Computed values

When HgSn2SeTe2 (P3m1) is calculated with GGA-PBE (remark: without LO-TO splitting), the top zone-centre optical mode is 123 cm⁻¹.
We ran PET-MAD-S 1.6 (machine-learned potential) on ordered In0.5Sc0.25Al0.25N (Cm) (remark: without LO-TO splitting) and found that its top zone-centre optical mode is 664 cm⁻¹.
We ran GGA-PBEsol on Si2GeN4 (P1) (+1% uniaxial strain along [010]) (remark: without LO-TO splitting) and found that its top zone-centre optical mode is 998 cm⁻¹.
We ran GGA-PBE on ordered AlAs0.5Sb0.5 (P-4m2) ([110] axis strained uniaxially by +2%) (remark: without LO-TO splitting) and found that its top zone-centre optical mode is 346 cm⁻¹.
When a two-dimensional (2D) nanosheet of aluminium triiodide is calculated with PET-OMAD-S (machine-learned potential) (remark: without LO-TO splitting), the top zone-centre optical mode is 330 cm⁻¹.
We ran EAM (force field) on titanium monoaluminide (P-6m2) (+1% equibiaxial strain in (0001)) (remark: without LO-TO splitting) and found that its top zone-centre optical mode is 412 cm⁻¹.
We ran GGA-PBE on HfO2 (P42/nmc) (-1.5% uniaxial strain along [100]) (remark: without LO-TO splitting) and found that its top zone-centre optical mode is 657 cm⁻¹. Measurements on unstrained HfO2 (P21/c) find a highest zone-centre phonon of 773 cm⁻¹ (Raman scattering).
When ordered CdCl1.5Br0.5 (P-6m2) is calculated with GGA-PBE (remark: without LO-TO splitting), the top zone-centre optical mode is 276 cm⁻¹.
We ran GGA-PBEsol on IrCo3GeSi3 (R3) (at 5 GPa) (remark: without LO-TO splitting) and found that its top zone-centre optical mode is 424 cm⁻¹.
When rock-salt HfN (Fm-3m) is calculated with LAK (remark: without LO-TO splitting), the top zone-centre optical mode is 489 cm⁻¹.
When rock-salt lithium chloride is calculated with GGA-PBE (remark: without LO-TO splitting), the top zone-centre optical mode is 169 cm⁻¹. Experiment gives LiCl (Fm-3m) a highest zone-centre phonon of 201 cm⁻¹ (film, far-infrared transmission).
We ran GFN1-xTB (tight binding) on CuPt-ordered In0.5Ga0.5P (+1.5% equibiaxial strain in (0001)) (remark: without LO-TO splitting) and found that its top zone-centre optical mode is 336 cm⁻¹. When unstrained In0.5Ga0.5P (alloy, F-43m) is measured, the highest zone-centre phonon is 372 cm⁻¹ (infrared transmission).
When In2Cu intermetallic (Fm-3m) ([001] axis strained uniaxially by +0.8%) is calculated with PET-OMat-S (machine-learned potential) (remark: without LO-TO splitting), the top zone-centre optical mode is 139 cm⁻¹.
We ran GGA-PBE on the tin lead sulfide SnPb2S3 (Immm) (remark: without LO-TO splitting) and found that its top zone-centre optical mode is 198 cm⁻¹.
We ran PET-OMat-S+D3(BJ) (machine-learned potential) on ordered Ge0.5Si0.5N (P3m1) (remark: without LO-TO splitting) and found that its top zone-centre optical mode is 888 cm⁻¹.
When CrWS2Se2 (P3m1) (-3% biaxial strain in (0001), no Poisson relaxation) is calculated with PET-MAD-S 1.6+D3(BJ) (machine-learned potential) (remark: without LO-TO splitting), the top zone-centre optical mode is 469 cm⁻¹.
When diamond cubic elemental tin is calculated with SCAN (remark: without LO-TO splitting), the top zone-centre optical mode is 182 cm⁻¹. Experiment gives Sn (alpha (diamond cubic), Fd-3m) a highest zone-centre phonon of 196.7 cm⁻¹ (film, 300 K, Raman mapping).
When MoCoNiSi6 (P3m1) is calculated with SevenNet-0 (machine-learned potential) (remark: without LO-TO splitting), the top zone-centre optical mode is 456 cm⁻¹.
When GeSi3O8 (Pmmm) is calculated with GGA-PBEsol (remark: without LO-TO splitting), the top zone-centre optical mode is 913 cm⁻¹.
When zinc telluride is calculated with GGA-PBE (remark: without LO-TO splitting), the top zone-centre optical mode is 168 cm⁻¹. Experimentally, it has a highest zone-centre phonon of 177 cm⁻¹ (zinc blende, single crystal, 300 K, off-resonance Raman).
We ran GGA-PBEsol on B2 GaCo (Pm-3m) (remark: without LO-TO splitting) and found that its top zone-centre optical mode is 244 cm⁻¹.
We ran PET-OMAD-S (machine-learned potential) on CsCl-type CsBr (Pm-3m) (+1.2% biaxial strain in the (110) plane) (remark: without LO-TO splitting) and found that its top zone-centre optical mode is 68 cm⁻¹. Experimentally, unstrained CsBr (Pm-3m) has a highest zone-centre phonon of 76.39 cm⁻¹ (measured phonon dispersion).
We ran GGA-PBEsol on BaK3Se2Cl (P4/mmm) (remark: without LO-TO splitting) and found that its top zone-centre optical mode is 159 cm⁻¹.
When a two-dimensional (2D) nanosheet of carbon (εxx = +3%, other strain components zero, x ∥ shortest lattice vector) is calculated with GGA-PBE (remark: without LO-TO splitting), the top zone-centre optical mode is 1502 cm⁻¹.
When fluorite-type tin(IV) oxide (in the ZrO2 lattice) is calculated with MACE-MPA-0 (machine-learned potential) (remark: without LO-TO splitting), the top zone-centre optical mode is 499 cm⁻¹. In the lab, unstrained SnO2 (rutile, P42/mnm) shows a highest zone-centre phonon of 777 cm⁻¹ (single crystal, B2g mode).
We ran PET-OMAD-S (machine-learned potential) on the potassium copper hydride KCuH3 (I4/mcm) (remark: without LO-TO splitting) and found that its top zone-centre optical mode is 1561 cm⁻¹.
We ran MACE-MPA-0 (machine-learned potential) on ordered Mg0.5Cd0.25Zn0.25O (P4/mmm) (+1% equibiaxial strain in (110)) (remark: without LO-TO splitting) and found that its top zone-centre optical mode is 522 cm⁻¹.
When LaIn2Sn (P4/mmm) is calculated with PET-MAD-S 1.6 (machine-learned potential) (remark: without LO-TO splitting), the top zone-centre optical mode is 130 cm⁻¹.
We ran MACE-MPA-0 (machine-learned potential) on AgCuPdSn intermetallic (F-43m) (remark: without LO-TO splitting) and found that its top zone-centre optical mode is 152 cm⁻¹.
When La2O2Se (P-3m1) (-1% biaxial strain in the (0001) plane) is calculated with GGA-PBE (remark: without LO-TO splitting), the top zone-centre optical mode is 370 cm⁻¹.
When the scandium aluminum carbide ScAl3C3 (P63/mmc) (+2.25% equibiaxial strain in (0001)) is calculated with GGA-PBEsol (remark: without LO-TO splitting), the top zone-centre optical mode is 799 cm⁻¹.
We ran GGA-PBEsol on Ni3SO6 (R3) (in the Ni3SeO6 lattice) (remark: without LO-TO splitting) and found that its top zone-centre optical mode is 647 cm⁻¹.